{"compound": "BN", "space_group": "F-43m", "system": "-1% biaxial strain in the (111) plane", "method": "DFT (r2SCAN)", "volume [Å³ per atom]": 5.8, "lab value": "unstrained BN (F-43m): volume 5.91 Å³/atom (diffraction)"}
{"compound": "SnGa2In", "space_group": "Fm-3m, No. 225", "method": "PET-OMAD-S (machine-learned potential)", "volume [Å³ per atom]": 22.2}
{"compound": "PtMoNb2", "space_group": "P4/mmm, No. 123", "method": "DFT (r2SCAN)", "volume [Å³ per atom]": 16.7}
{"compound": "AuNiPdTi", "space_group": "I-4m2, No. 119", "method": "EAM (force field)", "volume [Å³ per atom]": 15.4}
{"compound": "CdZnCuMgSe4", "space_group": "I-4, No. 82", "system": "pressure: 4 GPa", "method": "GAM", "volume [Å³ per atom]": 24.6}
{"compound": "AuAg", "space_group": "P4/nmm, No. 129", "method": "r2SCAN-L", "volume [Å³ per atom]": 17.9}
{"compound": "AlInSc2N4", "space_group": "P2/m, No. 10", "method": "rVV10", "volume [Å³ per atom]": 11.4}
{"compound": "ScBiSeTe2", "space_group": "R-3m, No. 166", "method": "rVV10", "volume [Å³ per atom]": 31.4}
{"compound": "PdLa2Mg2", "space_group": "I4/mmm, No. 139", "system": "(001) plane strained biaxially by -1.5%", "method": "DFT (PBEsol)", "volume [Å³ per atom]": 25.9}
{"compound": "NiSiP", "space_group": "F-43m", "method": "MACE-MPA-0 (machine-learned potential)", "volume [Å³ per atom]": 13.7}
{"compound": "RuWCN", "space_group": "Amm2", "method": "hybrid DFT (HSE06)", "volume [Å³ per atom]": 10.4}
{"compound": "ordered In0.5Ga0.5P", "space_group": "P3m1, No. 156", "method": "DFT (LDA)", "volume [Å³ per atom]": 22.5}
{"compound": "ZnSe", "space_group": "P6_3/mmc, No. 194", "method": "DFT (LDA)", "volume [Å³ per atom]": 17.8, "lab value": "ZnSe (F-43m): volume 22.76 Å³/atom (diffraction)"}
{"compound": "Pd5FePt2", "space_group": "I4/mmm, No. 139", "method": "DFT (PBEsol)", "volume [Å³ per atom]": 14.4}
{"compound": "SrMgGa4", "space_group": "P-6m2", "method": "hybrid DFT (HSE06)", "volume [Å³ per atom]": 21.4}
{"compound": "CaTi2O4-type Al2MgO4", "system": "uniaxial strain ε = +1% along [001]", "method": "DFT (r2SCAN)", "volume [Å³ per atom]": 8.6, "lab value": "unstrained Al2MgO4 (Fd-3m): volume 9.42 Å³/atom (diffraction)"}